DFT results

Compound, Space group, Case, Method, Remark, Enthalpy of formation [eV per atom], lab value
fluorite-type PtAl2, -, -, MACE-MPA-0 (machine-learned potential), -, -0.9, formation enthalpy = -0.8706 eV/atom (quoted from the de Boer and Pretorius compilations)
YPtPdIn, P63mc, -, vdW-DF-C09, doubtful: it includes the strain energy of another functional's geometry, -0.9, -
HfIr, P4/mmm, -, TPSS, -, -0.9, HfIr (phase not stated): formation enthalpy = -196.1 kJ/mol (crystal structure not reported)
CaPb2Te3, Immm, -, HSE06, -, -0.9, -
Mg4Ru2CuAg, P4/mmm, 1/1 SL, r2SCAN, -, 0.0, -
Hf4InGaC2, R-3m, 1/1 SL, PBEsol, -, -0.8, -
NbNiPd, Pmmm, 1/1 SL, LDA, -, -0.3, -
CoSe, -, sheet, SevenNet-0 (machine-learned potential), doubtful: it includes the strain energy of another functional's geometry, -0.3, -
Cu3Au-type TiPt3, -, -, OFR2, doubtful: it includes the strain energy of another functional's geometry, -0.9, -
InCrFBrCl, Pmmm, 1/1 SL, r2SCAN, -, -1.5, -
GeSeS, Pc, 1/1 SL, r2SCAN-L, doubtful: it includes the strain energy of another functional's geometry, -0.3, -
TaNbCrMoC2, P3m1, 2/2 SL, PBEsol, -, -0.3, -
Pb3SnTe4, C2/m, -, SevenNet-0 (machine-learned potential), -, -0.4, -
Ta4ReWMn2, Pmm2, -, TM, doubtful: it includes the strain energy of another functional's geometry, -0.2, -
Y2Pt4PbGe, P-3m1, 1 + 1 superlattice, optB88-vdW, doubtful: it includes the strain energy of another functional's geometry, -0.9, -
YLuH2ClI3, P3m1, 1/1 SL, optB88-vdW, doubtful: it includes the strain energy of another functional's geometry, -1.6, -
CsKAgF5, Pmm2, 2/2 SL, r2SCAN, -, -2.1, -
ScAlTe3, Pmm2, 2 + 2 superlattice, r2SCAN, -, -0.8, -
CuInTe2, Pmn21, -, PBEsol, -, -0.2, CuInTe2 (I-42d): formation enthalpy = -107.1 kJ/mol
HfNbSi2C4, Pm, 1/1 SL, HSE06, doubtful: it includes the strain energy of another functional's geometry, -0.1, -
Nb2V2CrMoAl2, Pmn21, 2/2 SL, SevenNet-0 (machine-learned potential), -, -0.2, -
V3Mo3Sn2, R32, 1/1 SL, PET-MAD-S 1.6 (machine-learned potential), -, -0.1, -
Ca4CdPb2, R-3m, -, MACE-MPA-0 (machine-learned potential), -, -0.5, -
TiAlB4, P6/mmm, 1/1 SL, RPA@r2SCAN, -, -0.5, -
VSn, P6/mmm, -, LDA, doubtful: it includes the strain energy of another functional's geometry, -0.1, -
TaMnO2F4, P4/mmm, 1/1 SL, PBEsol, -, -2.5, -
Gd2Ir3Rh3C2, R-3m, 1/1 SL, PBEsol, -, -0.4, -
TaSi2, Pnma, -, LAK, doubtful: it includes the strain energy of another functional's geometry, -0.3, TaSi2 (P6222): formation enthalpy = -27.9 kcal/mol (298 K)
Fe6AlGa, P4/mmm, 1 + 1 superlattice, PET-OMat-S (machine-learned potential), -, -0.1, -
BeHgSi2As4, I-4, -, rSCAN, doubtful: it includes the strain energy of another functional's geometry, -0.1, -
YbNi2As2, I4/mmm, -, PET-OMat-S (machine-learned potential), -, -0.7, -
Sc3Sb2Te, P-3m1, -, vdW-DF3-opt1, doubtful: it includes the strain energy of another functional's geometry, -1.1, -